compound, symmetry, system, theory, remark, result, expt.
Zn4Hg5S3Te6, P1, -, r²SCAN, -, energy of mixing from Hg3STe2 and Zn3STe2 in the P3m1 structure 11.45 meV/atom, -
tantalum(IV) selenide, P63/mmc, -, PBE+D3(BJ), -, lattice constant a 3.423 Å; lattice constant c 12.70 Å; density 8.734 g/cm³; mean distance to the nearest neighbour 2.595 Å; mean spacing of the layers 6.348 Å, "a = 3.434, c = 12.692 Å (2H), density 8.66 g/cm³ (2H)"
karrooite (magnesium dititanate), -, "(0 0 1) face, 10.0 Å film", revTPSS, doubtful: it includes the strain energy of another functional's geometry, surface energy 1.28 J/m², -
Sr4Te3Se, Pm-3m, -, GGA-PBEsol, -, shear modulus (Hill average) 23.15 GPa; Young's modulus (Hill average) 57.59 GPa; highest zone-centre vibration of the computed cell 140.7 cm⁻¹; energy of mixing from SrTe and SrSe in the Fm-3m structure 28.02 meV/atom; Poisson's ratio (Hill average) 0.244; longitudinal speed of sound in a polycrystal 3.751 km/s, -
chalcopyrite silver gallium diselenide, -, "(1 1 0) face, 6.3 Å film", HSE06@PBE, -, theoretical smallest direct gap 2.232 eV, "bulk AgGaSe2 (I-42d): band gap 1.8 eV (powder, optical band gap)"
MnCoPtNi, -, "(110) slab, about 8 Å thick (on the ordered crystal's own axes), with Cu for the outermost Mn", GGA-PBEsol, -, density of states within about 0.2 eV of the Fermi level 1.121 states/eV per atom; spin polarisation near the Fermi level -50.94 %; largest spin moment on one atom 3.131 μB, -
GaAlN2, P3m1, "neutral Al interstitial, under +1.6% of biaxial strain in the (0001) plane, 32-atom cell", GGA-PBE, doubtful, net spin moment of the cell 0.145 μB; largest spin moment on one atom 0.013 μB, -
ZnSnSb2, I-42d, "(110) surface, 4.4 Å film", LDA, -, surface energy 0.55 J/m², -